Simulation summary

Formula  Symmetry  Functional  Remark  Result  lab value
fluorite-type CoSi2  Fm-3m  r2SCAN+rVV10//rev-vdW-DF2  -  formation energy -0.4 eV atom⁻¹  formation enthalpy = -24.6 kcal/mol, or -0.356 eV/atom (298 K)
Nb4O5  P42/nmc, no. 137  r2SCAN+rVV10//rev-vdW-DF2  not checked against measurements; open d shells are described poorly without a U  formation energy -2.5 eV atom⁻¹  -
iridium monoboride (IrB)  Cmcm, no. 63  RPBE//rev-vdW-DF2  not checked against measurements  formation energy -0.2 eV atom⁻¹  -
Hf2Al3  Fdd2, no. 43  rev-vdW-DF2  -  formation energy -0.4 eV atom⁻¹  -
gamma-molybdenum monocarbide  -  rev-vdW-DF2  not checked against measurements  formation energy -0.2 eV atom⁻¹  formation enthalpy = -8.4 kJ/mol (simple hexagonal, 298 K)
TiSi2  Fddd  optB86b-vdW on r2SCAN geometries  -  formation energy -0.6 eV atom⁻¹  formation enthalpy = -42.9 kcal/mol, or -0.62 eV/atom (298 K)
TaN  P-6m2  PBEsol on r2SCAN geometries  -  formation energy -1.3 eV atom⁻¹  TaN (B35 type, P6/mmm): formation enthalpy = -59 kcal/mol, or -1.28 eV/atom (298 K)
ζ-niobium pentoxide  -  r2SCAN+rVV10//rev-vdW-DF2  not checked against measurements; has imaginary modes  formation energy -2.9 eV atom⁻¹  Nb2O5 (phase not stated): formation enthalpy = -1900 kJ/mol (298 K)
orthorhombic platinum silicide  -  rev-vdW-DF2 in VASP  -  formation energy -0.6 eV atom⁻¹  formation enthalpy = -120 kJ/mol, or -0.62 eV/atom (298.15 K)
rhodium silicide (RhSi)  Pnma, no. 62  RPBE on rescaled r2SCAN geometries  -  formation energy -0.8 eV atom⁻¹  RhSi (P213): formation enthalpy = -122.17 kJ/mol
rock-salt titanium nitride  -  rev-vdW-DF2  not checked against measurements  formation energy -1.9 eV atom⁻¹  formation enthalpy = -338 kJ/mol (cubic, 298 K)
CuP10  P-1, no. 2  r2SCAN+rVV10//rev-vdW-DF2  not checked against measurements  formation energy (from solid Cu and black phosphorus) -0.1 eV atom⁻¹  -
Pt2Al  Pnma, no. 62  optB88-vdW//rev-vdW-DF2  -  formation energy -0.9 eV atom⁻¹  Pt2Al (Pmma): formation enthalpy = -264 kJ/mol (quoted from the de Boer 1988 and Pretorius 1991 compilations)
titanium tetrachloride (TiCl4)  P21/c, no. 14  rev-vdW-DF2  not checked against measurements; has imaginary modes  formation energy -1.7 eV atom⁻¹  -
V2B3  Cmcm, no. 63  rev-vdW-DF2  not checked against measurements  formation energy -0.8 eV atom⁻¹  formation enthalpy = -345.18 kJ/mol (298 K)
Nb5Si3  I4/mcm  RPBE//rev-vdW-DF2  -  formation energy -0.7 eV atom⁻¹  formation enthalpy = -116 kcal/mol (298 K)
Ti7O13  P-1, no. 2  optB88-vdW//rev-vdW-DF2  not checked against measurements; has imaginary modes; open d shells are described poorly without a U; a lower electronic state may exist  formation energy -3.3 eV atom⁻¹  formation enthalpy = -6178 kJ/mol (298 K)
Pd2B  Pnnm, no. 58  optB88-vdW//rev-vdW-DF2  not checked against measurements; counts from a falsely ferromagnetic state of an element  formation energy -0.2 eV atom⁻¹  -
CdI2-type VI2  P-3m1  RPBE//rev-vdW-DF2  not checked against measurements; open d shells are described poorly without a U  formation energy (from solid V and I₂ gas) -0.5 eV atom⁻¹  -
zirconium monochloride (ZrCl)  R-3m, no. 166  RPBE//rev-vdW-DF2  not checked against measurements  formation energy -1.2 eV atom⁻¹  formation enthalpy = -63 kcal/mol (single crystal, 298.15 K)
Pd5Al3  Pbam  rev-vdW-DF2  counts from a falsely ferromagnetic state of an element  formation energy -0.8 eV atom⁻¹  -
ditungsten carbide (W2C)  Pbcn, no. 60  rev-vdW-DF2  not checked against measurements  formation energy -0.1 eV atom⁻¹  W2C (β): formation enthalpy = -26 kJ/mol (single crystal)
Ni2In-type Zr2Al  -  rev-vdW-DF2  -  formation energy -0.4 eV atom⁻¹  -
tungsten mononitride (WN)  Pm-3m, no. 221  optB86b-vdW on r2SCAN geometries  -  formation energy -0.5 eV atom⁻¹  WN (δ, WC-type, P-6m2): formation enthalpy = -24.5 kJ/mol (298 K)
FeB-type TiSi  Pnma  rev-vdW-DF2  -  formation energy -0.8 eV atom⁻¹  formation enthalpy = -39.2 kcal/mol (298 K)
Pt5P2  C2/c, no. 15  optB88-vdW//rev-vdW-DF2  not checked against measurements  formation energy (from solid Pt and black phosphorus) -0.4 eV atom⁻¹  -
V4Al23  P63/mmc, no. 194  r2SCAN+rVV10//rev-vdW-DF2  -  formation energy -0.2 eV atom⁻¹  -
rock-salt hafnium carbide  -  optB88-vdW//rev-vdW-DF2  not checked against measurements  formation energy -1.0 eV atom⁻¹  formation enthalpy = -209.7 kJ/mol (fcc)
rutile-type iridium oxide  -  rev-vdW-DF2  not checked against measurements  formation energy -0.9 eV atom⁻¹  formation enthalpy = -58 kcal/mol (298 K)
Nb7P4  C2/m  optB88-vdW//rev-vdW-DF2  not checked against measurements  formation energy (from solid Nb and black phosphorus) -0.9 eV atom⁻¹  -
WC-type ruthenium carbide  -  rev-vdW-DF2  not checked against measurements; has imaginary modes  formation energy 0.6 eV atom⁻¹  -
AlB2-type titanium diboride  P6/mmm, no. 191  r2SCAN+rVV10//rev-vdW-DF2  not checked against measurements  formation energy -1.1 eV atom⁻¹  formation enthalpy = -1.118 eV/atom (298 K, oxygen bomb calorimetry)